DFT results

rhombohedral Sb2Se3 (R-3m) by MACE-MPA-0+D3(BJ) (machine-learned potential) -> mean atomic volume 26.1 Å3/atom; vs lab value: Sb2Se3 (Pnma): volume 27.09 Å³/atom (diffraction)
monoclinic WTeMo2O12 (Cm), biaxially strained by -1.5% in the (001) plane by PET-MAD-S 1.6 (machine-learned potential) -> strain-induced change in total energy 7.685 meV/atom, average in-plane stress (tensile positive) -6.110 GPa
bcc Li by r²SCAN -> electronic density of states near the Fermi level (within about 0.2 eV) 0.438 states/eV per atom, average electron speed at the Fermi level 9.302 10⁵ m/s
Mo5CrN6 (C2/m) by GGA-PBEsol -> electronic density of states near the Fermi level (within about 0.4 eV) 0.552 states/eV per atom
rhombohedral ordered Cs0.5K0.5Cl (R-3m) by GGA-PBEsol -> ε(0) 5.7
CdZnO2 (P3m1) by GGA-PBEsol -> formation energy per atom -1.21 eV/atom
MgO (Fm-3m), at 6 GPa by PBE+D3 -> mean atomic volume 9.0 Å3/atom; vs lab value: MgO (Fm-3m) at ambient pressure: volume 9.34 Å³/atom (diffraction)
monoclinic ZrWMo2N4 (P2/m) by GGA-PBEsol -> mean atomic volume 10.3 Å3/atom
trigonal ordered CdS0.75Te0.25 (P3m1), biaxially strained by -3.6% in the (0001) plane by GGA-PBEsol -> relative change in the (0001) interplanar spacing 3.270 %
TaNb2N3 (Pmn21), +1.6% biaxial strain in the (001) plane by LDA -> computed Eg 0.00 eV
Co2CuAl (P3m1) by EAM (force field) (remark: without LO-TO splitting) -> top zone-centre optical mode 316 1/cm
Nb2VRe (P2/m), +2% uniaxial strain along [010], other dimensions held by PET-OMat-S (machine-learned potential) -> lowest zone-centre optic mode frequency (negative when imaginary) 136.7 1/cm
monoclinic TlAu3S2 (C2/m) by PET-OMAD-S (machine-learned potential) (remark: without LO-TO splitting) -> top zone-centre optical mode 375 1/cm
orthorhombic NiCrO4 (Cmcm) by GGA-PBE -> maximum local spin moment 1.505 μ_B
WC-type MoN by LDA -> formation energy per atom -0.99 eV/atom; vs lab value: MoN (phase not stated): formation enthalpy -70 kJ/mol
tetragonal NbP (I41md), biaxially strained by -0.8% in the (100) plane by PET-OMat-S (machine-learned potential) -> mean atomic volume 16.0 Å3/atom